DFT results

ZrTi3O8 [C222] by GFN1-xTB (tight binding) (remark: doubtful) => mean electron mass 1.25 m_e
fcc Ni by PBE => elastic Debye temperature 485.3 K; vs experimental value: Debye temperature = 450 K (face-centered cubic, calorimetric, low-temperature specific heat)